Q: What does DFT (PBE) give for N2 Ta1 V1 (space group Pmm2, No. 25)?
A: The bulk modulus is 321 GPa.

Q: What does PET-OMAD-S (machine-learned potential) give for ordered Hf0.5Ti0.5B (space group R-3m, No. 166)?
A: The bulk modulus is 152 GPa.

Q: What does PET-OMat-S (machine-learned potential) give for Ba2 Eu1 Si6 (space group P-3m1, No. 164)?
A: The bulk modulus is 53 GPa.

Q: What does PET-OMat-S (machine-learned potential) give for As2 Mn1 V1 (space group P-3m1, No. 164)?
A: The bulk modulus is 103 GPa.

Q: What does DFT (PBEsol) give for CuAu-ordered AlGaAs2 (space group P-4m2)?
A: The bulk modulus is 72 GPa.

Q: What does SevenNet-l3i5 (machine-learned potential) give for ordered AgIn0.5Ga0.5Te2 (space group Aem2, No. 39)?
A: The bulk modulus is 36 GPa.

Task: estimate the PBE+D3 result for 4H-SiC (space group P63mc) (started as P63mc).
Answer: bulk modulus 218 GPa
In the lab, it shows a bulk modulus of 220 GPa (4H, 300 K, adiabatic, from measured elastic constants).

Task: estimate the MACE-MPA-0+D3(BJ) (machine-learned potential) result for PbSi5N8 (space group R-3m).
Answer: bulk modulus 247 GPa

Q: What does DFT (PBEsol) give for Al3 Co1 (space group Pm-3m, No. 221)?
A: The bulk modulus is 137 GPa.

Q: What does PET-OMat-S (machine-learned potential) give for ordered Ta0.5Nb0.5Rh3 (space group P4/mmm, No. 123)?
A: The bulk modulus is 246 GPa.

Task: estimate the PBE+D3(BJ) result for In4Se3S (space group P3m1).
Answer: bulk modulus 28 GPa

Q: What does DFT (PBE) give for Ge3N4 (space group I-43d)?
A: The bulk modulus is 179 GPa.
In experiments on Ge3N4 (Fd-3m), the bulk modulus is 254 GPa (room-temperature compression curve).

Task: estimate the SevenNet-0 (machine-learned potential) result for aluminum (space group Fm-3m, No. 225).
Answer: bulk modulus 81 GPa
In the lab, it shows a bulk modulus of 72.2 GPa (isothermal).

Task: estimate the PET-OMAD-S (machine-learned potential) result for Sc2TaNbN4 (space group P3m1) (P3m1 order with 30% unlike pairs).
Answer: bulk modulus 252 GPa

Q: What does DFT (PBEsol) give for niobium nitride (space group Fm-3m, No. 225) (lattice parameters set to HfN values)?
A: The bulk modulus is 237 GPa.
Measurements on NbN (Fm-3m) find a bulk modulus of 319 GPa (on a polycrystal).

Q: What does MACE-MPA-0 (machine-learned potential) give for Ba3ZrSn2O9 (space group P4/mmm)?
A: The bulk modulus is 137 GPa.

Q: What does DFT (PBE) give for C2 K2 Pd1 (space group P-3m1, No. 164)?
A: The bulk modulus is 35 GPa.

Task: estimate the PET-MAD-S 1.6 (machine-learned potential) result for Mo1 S8 Sn1 Ti2 (space group C2/m, No. 12).
Answer: bulk modulus 37 GPa

Task: estimate the r2SCAN meta-GGA result for ordered Hg0.5Cd0.5Te (space group R3m, No. 160).
Answer: bulk modulus 40 GPa

Q: What does DFT (PBEsol) give for alpha-thorium disilicide?
A: The bulk modulus is 116 GPa.

Task: estimate the DFT (PBE) result for ordered Si0.5Ge0.5 (space group P3m1, No. 156).
Answer: bulk modulus 75 GPa

Task: estimate the DFT (PBEsol) result for Ga1 In4 N6 Sc1 (space group C2/m, No. 12).
Answer: bulk modulus 185 GPa

Q: What does MACE-MPA-0 (machine-learned potential) give for Ge1 O4 Sn1 Zn1 (space group Pmma, No. 51)?
A: The bulk modulus is 131 GPa.

Q: What does SevenNet-0 (machine-learned potential) give for Cd1 Cu3 S4 (space group P3m1, No. 156)?
A: The bulk modulus is 73 GPa.